Rb2Ag2GeS4 (C2/c): theory against experiment

Volume
- calculated, r2SCAN+rVV10: 25.68 Å³/atom
- calculated, DFT (r2SCAN): 26.7 Å³/atom
- lab: 26.06 Å³/atom (diffraction)
- lab: 26.06 Å³/atom (296 K, diffraction)